Computed values

compound, symmetry, system, functional, result, experiment
SnGe7, P-43m, on the lattice of SnSi7, PBEsol, calculated electronic band gap 0.00 eV, "SnGe7 (alloy, Fd-3m): band gap = 0.44 eV (film, 295 K, micro-photoluminescence peak of the direct band-edge emission)"
tetragonal Ni2Cu3Al3, P4mm, -, PET-OMat-S (machine-learned potential), frequency of the lowest Γ-point optical mode (negative values denote imaginary frequencies) 101.8 1/cm, -
A15 Mo3Al, Pm-3n, -, r2SCAN, "near-Fermi-level density of states (DOS, window half-width ≈ 0.2 eV) 0.447 states/eV per atom", -
trigonal Au3InGe4, P-3m1, -, PET-MAD-S 1.6 (machine-learned potential), elastic stiffness coefficient c44 7.79 GPa, -